Computed values

ordered CsSnBr₀.₅Cl₂.₅ [I4/mmm]; PBEsol; directional harmonic mean hole mass ⟨1/m_h*⟩⁻¹ 0.053 m_e
MoPt [P6̄m2], -2% biaxial strain in the (0001) plane; PBEsol; lowest Γ-point phonon frequency excluding acoustic modes (imaginary reported as negative) 147.7 cm^-1
IrSi₈Ti₄W₃ [Pm]; LDA; average DOS within approximately ±0.4 eV of the Fermi level 0.630 states/eV per atom
Al2BN3 [P63mc], at 12 GPa; r2SCAN; mean atomic volume 8.6 A^3/atom
SSeZr, sheet; PBEsol (remark: doubtful); ionization potential 5.75 eV
TaW4 [C2/m]; PET-OMat-S (machine-learned potential); G_H 113.5 GPa; polycrystalline Young's modulus (Hill) 299.2 GPa; Hill-averaged Poisson ratio 0.318; longitudinal wave speed c_L in a polycrystal 4.800 km s⁻¹; isotropic aggregate V_S 2.481 km s⁻¹; θ_D from elastic constants 324.8 K; vs lab value: Ta0.20W0.80 (alloy, A2 (bcc), Im-3m): Debye temperature 354 K (calorimetric, low-temperature limit); Ta0.2W0.8 (alloy, Im-3m): Young's modulus 321 GPa (polycrystal, powder metallurgy, read from smoothed curve)
RuAl2 [I4/mmm], at 20 GPa; PBEsol; unit cell dimension a 3.034 angstrom; c 8.170 angstrom; volumetric mass density 6.847 g/cc; avg. NN distance r_NN 2.516 angstrom; shortest center-to-vertex distance in the Al coordination polyhedron 2.516 angstrom; longest Al bond length in the first coordination shell 3.034 angstrom; vs lab value: RuAl2 (Fddd) at ambient pressure: density 6.206 g/cm³ (X-ray)
ordered Mg₀.₅Cd₀.₅SnO₃ [R3], at 4 GPa; PBE (remark: without LO-TO splitting); maximum zone-center phonon frequency (no LO-TO splitting) 613 cm^-1
GeO₇Sc₂Si [Cm], +2.4% biaxial strain in the (010) plane, other dimensions held; PBE; mean biaxial stress (tension positive) 7.414 GPa
NiAs-type chromium antimonide, +1% uniaxial strain along [11-20]; PBE; mean atomic volume 20.7 A^3/atom; vs lab value: unstrained CrSb (P63/mmc): volume 19.88 Å³/atom (diffraction)
C₁₁Si [Cm]; PBE; electron band mass 0.64 m_e
B11 AgTi [P4/nmm]; PBE; unit cell dimension a 2.912 angstrom; c 8.232 angstrom; volumetric mass density 7.409 g/cc; avg. NN distance r_NN 2.851 angstrom; shortest center-to-vertex distance in the Ag coordination polyhedron 2.912 angstrom; longest Ag bond length in the first coordination shell 2.959 angstrom; vs lab value: a = 4.11 Å (tP4)
Pb4SeSTe2 [P4/mmm]; r2SCAN; calculated E_gap 0.31 eV
Ge₂N₄Si [Imma], +5.4% shear strain between [001] and [100]; LDA; electron band mass 0.33 m_e
cubic lead titanium oxide; PBEsol; formation energy per atom -2.37 eV/atom; vs lab value: PbTiO3 (distorted CaTiO3 type, P4mm): formation enthalpy -286.5 kcal/mol (298 K)
ordered W₀.₇₅Mo₀.₂₅O₃ [I4mm], -2.4% uniaxial strain along [110], other dimensions held; PBEsol (remark: doubtful: two programs disagree under PBEsol); elastic strain energy 9.035 meV/atom